manganese(II) sulfide [I-4m2, no. 119], -2.25% biaxial strain in (001), no Poisson relaxation; DFT (PBEsol); calculated band gap E_g: 0.79 eV
GaAl2P3 [P3m1, no. 156], (11-20) biaxial strain, ε = -0.5%; HSE06@PBE; calculated band gap E_g: 2.21 eV
tin monoselenide [P6_3mc, no. 186]; PBE0; calculated band gap E_g: 1.78 eV; vs expt.: SnSe (Pnma): band gap 0.86 eV (300 K, indirect)
magnesium tin nitride [P3m1, no. 156]; r2SCAN meta-GGA (remark: doubtful: the gap is so narrow that the bands may be crossed or inverted); calculated band gap E_g: 0.03 eV; vs expt.: MgSnN2 (alloy, Fm-3m): band gap 2.3 eV
Ga3ScO6 [R3, no. 146]; DFT (PBEsol); calculated band gap E_g: 3.30 eV
SnSi4Ge5 [I-4m2, no. 119], under uniaxial strain of +2% in the [001] direction; GFN1-xTB (tight binding); calculated band gap E_g: 0.29 eV
alpha-lead monoxide, (001) biaxial strain, ε = -1%; HSE06 hybrid DFT; calculated band gap E_g: 1.92 eV; vs expt.: unstrained PbO (α-PbO litharge, tetragonal, P4/nmm): band gap 1.92 eV
CaHCl [P63/mmc]; HSE03; calculated band gap E_g: 4.60 eV
BaSnZr2O6 [Pmm2, no. 25]; HSE06@PBE; calculated band gap E_g: 4.34 eV
WSSe [Cm, no. 8], under uniaxial strain of -1.5% in the [010] direction; HSE06@PBE; calculated band gap E_g: 1.35 eV; vs expt.: WSSe (P3m1): optical gap 1.84 eV (film, 1 layer, photoluminescence band centre)
Sn3S5Se [P3m1], -2.25% biaxial strain in the (0001) plane; GW (G₀W₀@PBE); calculated band gap E_g: 1.27 eV
MoAsI [R3m, no. 160]; r2SCAN+rVV10; calculated band gap E_g: 0.00 eV
W2MoO9 [Cmmm], -2% biaxial strain in the (001) plane; WC (remark: doubtful: the gap is so narrow that the bands may be crossed or inverted); calculated band gap E_g: 0.13 eV
SnSiO4 [P-6m2]; HSE06 hybrid DFT; calculated band gap E_g: 4.70 eV
Ni3Fe [R-3m, no. 166], under uniaxial strain of -2.4% in the [0001] direction; DFT (PBE); calculated band gap E_g: 0.00 eV
3R-tungsten disulphide, -2.25% biaxial strain in (0001), no Poisson relaxation; GW (G₀W₀@PBE); calculated band gap E_g: 1.29 eV; vs expt.: unstrained WS2 (3R, R3m): optical gap 2.07 eV
alpha-B [R-3m], +1.5% uniaxial strain along [1-100]; DFT (PBEsol); calculated band gap E_g: 1.37 eV; vs expt.: unstrained B (phase not stated): band gap 1.55 eV (298 K)
copper indium sulfide [P6_3/mmc, no. 194]; DFT-LDA; calculated band gap E_g: 0.84 eV; vs expt.: CuInS2 (chalcopyrite, I-42d): band gap 1.5 eV (298 K)
SrZrFe4 [F-43m, no. 216], FM; DFT (PBEsol); calculated band gap E_g: 0.00 eV
CoRuGeSi [P4mm, no. 99], (110) biaxial strain, ε = -1%; DFT (PBEsol); calculated band gap E_g: 0.00 eV
LuNiBi [F-43m, no. 216], at the lattice parameters of LuNiSb; PBE0; calculated band gap E_g: 0.91 eV
aluminum nitride, at 5 gigapascals; HSE06 hybrid DFT; calculated band gap E_g: 5.78 eV; vs expt.: AlN (2H, P63mc) at ambient pressure: band gap 6.2 eV (direct)
Ba2SrZr3O9 [P4/mmm, no. 123], at the lattice parameters of Ba2SrTi3O9; HSE06 hybrid DFT; calculated band gap E_g: 5.01 eV
ZrHfSe4 [P-4m2, no. 115]; DFT (PBEsol); calculated band gap E_g: 0.17 eV